Computed values

| crystal | symmetry | theory | formation enthalpy [eV/atom] | experiment |
|---|---|---|---|---|
| pyrochlore Sn₂Ta₂O₇ | - | r²SCAN, corrected for spin-orbit coupling | -2.35 | - |
| RbSb | P212121 | PBE | -0.43 | formation enthalpy = -100 kJ/mol (298.15 K, National Bureau of Standards selected value) |
| orthorhombic strontium thiogallate | Fddd | HSE06 | -1.31 | - |
| Bi4Ge3O12 | I-43d | optB88-vdW | -1.63 | - |
| monoclinic zinc phosphorus trisulfide | C2/m | LDA | -0.45 | - |
| PdPb2 | I4/mcm | PBE | -0.20 | - |
| monoclinic CuMnO₂ | C2/m | BLYP | -1.37 | - |
| alpha-tungsten monoboride | I4₁/amd | HSEsol | -0.42 | formation enthalpy = -0.369 eV/atom (298 K) |